Relaxed structures from a DFT study of Ti on B's site in BAs (F-43m); Ti relaxed off the site, like an interstitial beside a vacancy

They can include metastable forms, forms that only their symmetry keeps from distorting, and reference structures, such as a clean host or a free molecule. Many lattices were held, and may come from another functional.

A supercell with the defect (32 As, 31 B and 1 Ti atoms, charge -1, net moment 2 μB), relaxed in r2SCAN:
64
Lattice="0 9.573 0 -9.573 0 0 0 0 9.573" pbc="T T T"
B -4.815 0.025 0.024
B -7.183 2.39 0.036
B -9.548 4.758 0.024
B -4.789 4.784 0
B -2.44 7.133 0.043
As -8.413 1.16 1.159
As -3.579 1.2 1.199
As -5.982 3.591 1.192
As -1.184 3.579 1.215
As -8.373 5.994 1.199
As -3.609 5.964 1.208
As -5.994 8.389 1.215
As -1.173 8.4 1.291
B -7.183 0.037 2.389
B -9.536 2.39 2.389
B -4.784 2.394 2.393
B -7.179 4.789 2.393
B -2.382 4.783 2.395
B -4.79 7.191 2.395
B -0.002 7.171 2.421
B -2.402 9.571 2.421
As -5.982 1.193 3.59
As -1.184 1.216 3.578
As -8.38 3.591 3.59
As -3.585 3.59 3.589
As -5.983 5.988 3.589
As -1.187 5.97 3.593
As -8.357 8.389 3.578
As -3.603 8.385 3.593
B -9.548 0.025 4.757
B -4.789 0.001 4.783
B -7.179 2.394 4.788
B -2.382 2.396 4.782
B -9.571 4.784 4.783
B -4.784 4.789 4.788
B -7.177 7.191 4.782
B -2.407 7.166 4.76
As -1.186 8.387 5.864
As -8.373 1.2 5.993
As -3.609 1.209 5.963
As -5.983 3.59 5.987
As -1.187 3.594 5.969
As -8.364 5.964 5.963
As -3.588 5.985 5.984
As -5.979 8.385 5.969
B -2.44 0.044 7.132
B -9.529 7.133 7.132
B -4.79 2.395 7.19
B -0.002 2.422 7.17
B -7.177 4.783 7.19
B -2.407 4.761 7.165
B -4.812 7.166 7.165
B -7.151 9.571 7.17
As -5.994 1.216 8.388
As -1.172 1.292 8.4
As -8.357 3.579 8.388
As -3.603 3.594 8.384
As -1.186 5.865 8.386
As -5.979 5.97 8.384
As -8.281 8.401 8.4
As -3.708 8.387 8.386
Ti -1.116 8.457 8.455
B -2.402 2.422 9.57
B -7.151 7.171 9.57

A supercell with the defect (108 As, 107 B and 1 Ti atoms, charge -1, net moment 2 μB), relaxed in r2SCAN:
216
Lattice="0 14.3596 0 -14.3596 0 0 0 0 14.3596" pbc="T T T"
B -9.575 0.003 0.003
B -4.817 0.026 0.026
B -11.967 2.392 0.037
B -7.187 2.403 0.005
B -2.407 2.428 -0.001
B -14.357 4.785 0.003
B -9.565 4.795 0.01
B -4.795 4.798 0
B -11.956 7.172 0.005
B -7.18 7.179 0.002
B -2.391 7.177 0.002
B -14.334 9.542 0.026
B -9.562 9.564 0
B -4.799 9.56 0
B -2.444 11.916 0.043
B -11.931 11.953 -0.001
B -7.182 11.969 0.002
As -13.196 1.164 1.169
As -8.381 1.201 1.201
As -3.579 1.2 1.201
As -10.766 3.594 1.194
As -5.983 3.593 1.2
As -1.187 3.59 1.211
As -13.159 5.979 1.201
As -8.373 5.987 1.199
As -3.589 5.982 1.201
As -10.766 8.377 1.2
As -5.989 8.37 1.199
As -1.193 8.363 1.211
As -3.614 10.745 1.21
As -13.16 10.781 1.201
As -8.377 10.77 1.201
As -10.77 13.173 1.211
As -5.996 13.167 1.211
As -1.175 13.184 1.298
B -11.965 0.035 2.395
B -7.187 0.005 2.402
B -2.406 -0.001 2.428
B -14.324 2.395 2.395
B -9.575 2.398 2.397
B -4.782 2.394 2.393
B -11.962 4.785 2.397
B -7.178 4.789 2.396
B -2.386 4.789 2.396
B -14.354 7.173 2.402
B -9.571 7.181 2.396
B -4.785 7.18 2.394
B -11.966 9.577 2.393
B -7.179 9.574 2.394
B -2.387 9.568 2.403
B -9.57 11.974 2.396
B -4.792 11.973 2.403
B -0.001 11.953 2.428
As -10.764 1.194 3.596
As -5.983 1.199 3.593
As -1.187 1.21 3.59
As -13.166 3.596 3.596
As -8.376 3.591 3.591
As -3.585 3.591 3.591
As -10.769 5.983 3.591
As -5.982 5.983 3.592
As -1.193 5.981 3.598
As -13.16 8.377 3.593
As -8.376 8.378 3.592
As -3.589 8.374 3.594
As -10.769 10.774 3.591
As -5.986 10.771 3.594
As -1.19 10.759 3.606
As -13.15 13.172 3.59
As -8.378 13.167 3.598
As -3.6 13.17 3.606
B -14.356 0.004 4.784
B -9.563 0.009 4.795
B -4.795 0 4.797
B -11.961 2.398 4.785
B -7.178 2.397 4.788
B -2.386 2.397 4.789
B -14.35 4.796 4.795
B -9.571 4.788 4.788
B -4.783 4.787 4.787
B -11.963 7.181 4.788
B -7.178 7.181 4.787
B -2.39 7.178 4.788
B -9.572 9.576 4.787
B -4.786 9.574 4.786
B 0 9.564 4.797
B -11.963 11.973 4.789
B -7.182 11.97 4.788
B -2.393 11.967 4.789
As -13.159 1.201 5.979
As -8.372 1.199 5.988
As -3.589 1.2 5.983
As -10.768 3.591 5.984
As -5.982 3.592 5.984
As -1.193 3.598 5.981
As -13.161 5.988 5.988
As -8.376 5.984 5.984
As -3.588 5.983 5.983
As -10.767 8.378 5.984
As -5.983 8.377 5.984
As -1.194 8.37 5.985
As -13.159 10.77 5.983
As -8.376 10.771 5.983
As -3.59 10.769 5.981
As -10.762 13.166 5.981
As -5.99 13.165 5.985
As -1.193 13.166 5.979
B -11.956 0.005 7.172
B -7.179 0.002 7.179
B -2.391 0.002 7.176
B -14.354 2.403 7.172
B -9.571 2.397 7.181
B -4.785 2.395 7.18
B -11.963 4.789 7.181
B -7.178 4.788 7.181
B -2.39 4.789 7.177
B -14.358 7.18 7.179
B -9.572 7.181 7.181
B -4.786 7.18 7.179
B -11.964 9.575 7.18
B -7.179 9.574 7.179
B -2.394 9.566 7.171
B -14.357 11.969 7.176
B -9.57 11.97 7.177
B -4.793 11.966 7.171
As -10.766 1.199 8.377
As -5.989 1.199 8.371
As -1.193 1.211 8.363
As -13.161 3.593 8.377
As -8.376 3.592 8.379
As -3.589 3.595 8.373
As -10.768 5.983 8.379
As -5.983 5.984 8.377
As -1.194 5.985 8.369
As -13.16 8.371 8.371
As -8.376 8.377 8.377
As -3.589 8.375 8.375
As -10.765 10.771 8.373
As -5.984 10.771 8.375
As -1.196 10.759 8.362
As -13.149 13.166 8.363
As -8.374 13.165 8.369
As -3.601 13.164 8.362
B -14.334 0.026 9.54
B -2.41 11.949 9.54
B -9.561 -0.001 9.564
B -4.799 0 9.56
B -11.966 2.393 9.577
B -7.18 2.395 9.575
B -2.387 2.404 9.566
B -9.573 4.787 9.576
B -4.786 4.787 9.573
B -0.001 4.798 9.564
B -11.965 7.18 9.575
B -7.18 7.18 9.573
B -2.393 7.173 9.566
B -9.572 9.574 9.573
B -4.787 9.572 9.572
B 0 9.561 9.56
B -11.956 11.972 9.566
B -7.187 11.966 9.566
As -1.19 13.169 10.646
As -3.616 1.212 10.745
As -13.147 10.744 10.745
As -13.16 1.199 10.78
As -8.377 1.2 10.771
As -10.77 3.59 10.776
As -5.987 3.594 10.772
As -1.191 3.607 10.759
As -13.16 5.982 10.771
As -8.377 5.983 10.772
As -3.59 5.982 10.769
As -10.765 8.373 10.772
As -5.984 8.375 10.771
As -1.196 8.363 10.759
As -8.377 10.769 10.769
As -3.592 10.767 10.767
As -10.752 13.169 10.759
As -5.996 13.164 10.759
B -2.449 0.041 11.912
B -2.409 9.543 11.949
B -14.318 11.911 11.912
B -4.817 11.95 11.949
B -7.183 0.002 11.968
B -9.571 2.396 11.974
B -4.792 2.404 11.972
B -0.003 2.427 11.951
B -11.964 4.788 11.974
B -7.182 4.789 11.97
B -2.393 4.79 11.966
B -14.357 7.177 11.968
B -9.571 7.177 11.97
B -4.792 7.173 11.965
B -11.955 9.567 11.972
B -7.186 9.567 11.965
B -9.569 11.966 11.966
B -11.933 14.357 11.951
As -10.771 1.208 13.175
As -5.996 1.211 13.168
As -1.181 1.297 13.181
As -13.151 3.588 13.175
As -8.379 3.597 13.168
As -3.601 3.607 13.17
As -10.763 5.98 13.168
As -5.99 5.985 13.166
As -1.194 5.98 13.167
As -13.149 8.363 13.168
As -8.374 8.369 13.166
As -3.6 8.363 13.164
As -1.189 10.648 13.172
As -10.753 10.759 13.17
As -5.996 10.759 13.164
As -13.063 13.179 13.181
As -8.38 13.166 13.167
As -3.712 13.17 13.172
Ti -1.115 13.245 13.242

A supercell with the defect (32 As, 31 B and 1 Ti atoms, charge -1, net moment 2 μB), relaxed in HSE06 with r2SCAN's correction to the forces for the k-mesh:
64
Lattice="0 9.5368 0 -9.5368 0 0 0 0 9.5368" pbc="T T T"
B -4.793 0.028 0.027
B -7.155 2.382 0.038
B -2.393 2.417 0
B -9.508 4.744 0.027
B -4.771 4.766 0.002
B -7.119 7.144 0
B -2.431 7.106 0.048
As -8.387 1.15 1.152
As -3.564 1.197 1.199
As -5.961 3.576 1.191
As -1.179 3.566 1.214
As -3.598 5.939 1.209
As -8.34 5.973 1.199
As -5.971 8.358 1.214
As -1.176 8.36 1.293
B -7.154 0.041 2.381
B -2.393 0.002 2.416
B -9.496 2.383 2.381
B -4.765 2.388 2.386
B -7.149 4.772 2.386
B -2.372 4.767 2.387
B -9.534 7.144 2.416
B -4.769 7.165 2.387
As -5.961 1.189 3.578
As -1.178 1.212 3.568
As -8.347 3.576 3.578
As -3.571 3.577 3.579
As -1.182 5.947 3.584
As -5.96 5.965 3.579
As -8.325 8.358 3.568
As -3.59 8.354 3.584
B -9.508 0.029 4.742
B -2.394 7.143 4.746
B -4.771 0.005 4.764
B -7.149 2.388 4.771
B -2.372 2.389 4.766
B -9.532 4.766 4.764
B -4.764 4.773 4.771
B -7.148 7.165 4.766
As -3.598 1.205 5.94
As -1.182 3.581 5.949
As -8.332 5.939 5.94
As -5.956 8.354 5.949
As -1.178 8.358 5.852
As -8.34 1.197 5.975
As -5.96 3.577 5.968
As -3.574 5.963 5.965
B -7.119 0.002 7.142
B -2.429 0.05 7.103
B -9.534 2.418 7.142
B -2.395 4.748 7.141
B -9.487 7.108 7.103
B -4.789 7.142 7.141
B -4.769 2.389 7.163
B -7.148 4.768 7.163
As -5.971 1.212 8.359
As -1.175 1.292 8.363
As -8.325 3.566 8.359
As -3.589 3.581 8.356
As -5.956 5.947 8.356
As -1.18 5.85 8.359
As -8.245 8.361 8.363
As -3.687 8.357 8.359
Ti -1.099 8.438 8.435

A supercell with the defect (32 As, 31 B and 1 Ti atoms, charge -1, net moment 2 μB), relaxed in PBEsol with r2SCAN's correction to the forces for the k-mesh:
64
Lattice="0 9.5552 0 -9.5552 0 0 0 0 9.5552" pbc="T T T"
B -4.803 0.029 0.026
B -7.168 2.387 0.033
B -2.39 2.415 -0.001
B -9.526 4.752 0.026
B -4.776 4.779 0.001
B -2.431 7.124 0.032
B -7.14 7.165 -0.001
As -8.407 1.148 1.149
As -3.57 1.198 1.2
As -5.971 3.584 1.194
As -1.183 3.574 1.216
As -8.357 5.985 1.2
As -3.599 5.957 1.21
As -5.981 8.372 1.216
As -1.141 8.415 1.274
B -7.17 0.034 2.384
B -2.391 0.001 2.413
B -9.521 2.385 2.384
B -4.772 2.393 2.39
B -7.163 4.783 2.39
B -2.374 4.777 2.392
B -9.554 7.164 2.413
B -4.778 7.181 2.392
As -5.972 1.192 3.585
As -1.183 1.213 3.576
As -8.363 3.584 3.585
As -3.578 3.585 3.587
As -5.97 5.978 3.587
As -1.185 5.961 3.587
As -8.342 8.372 3.576
As -3.594 8.37 3.587
B -9.528 0.027 4.752
B -4.775 0.003 4.778
B -7.164 2.391 4.78
B -2.374 2.394 4.776
B -9.552 4.78 4.778
B -4.772 4.783 4.781
B -7.161 7.181 4.776
B -2.402 7.153 4.751
As -1.188 8.368 5.854
As -8.357 1.198 5.987
As -3.597 1.21 5.96
As -5.971 3.584 5.978
As -1.185 3.585 5.964
As -8.346 5.959 5.96
As -3.582 5.973 5.976
As -5.97 8.37 5.964
B -2.43 0.037 7.126
B -9.518 7.126 7.126
B -7.139 0.002 7.163
B -9.553 2.416 7.163
B -4.777 2.395 7.178
B -7.16 4.778 7.178
B -2.401 4.752 7.152
B -4.803 7.154 7.152
As -5.981 1.215 8.374
As -1.139 1.273 8.417
As -8.34 3.575 8.374
As -3.593 3.586 8.372
As -1.184 5.85 8.372
As -5.97 5.962 8.372
As -8.282 8.416 8.416
As -3.705 8.371 8.372
Ti -1.137 8.418 8.419
